[RPBE] CsCl-type CsAu (Pm3̄m, No. 221): cell volume per atom = 49.2 A^3/atom; vs experimental value: volume = 38.71 Å³/atom (diffraction)
[PBEsol] Fe₂CoPd₂Ni₃ (C2/m, No. 12), -0.8% biaxial strain in the (010) plane (remark: doubtful): strain component in the direction normal to (010) = 0.515 %
[MACE-MPA-0 (machine-learned potential)] ScPb₂NbO₆ (Pmm2, No. 25), +1.6% uniaxial strain along [010]: strain energy per atom = 1.654 meV/atom, uniaxial stress σ (positive in tension) = 2.292 GPa
[PBEsol] ordered Sn₀.₅Si₀.₅SSe, two-dimensional structure, +6% biaxial strain in its plane (remark: doubtful): ionisation energy = 6.52 eV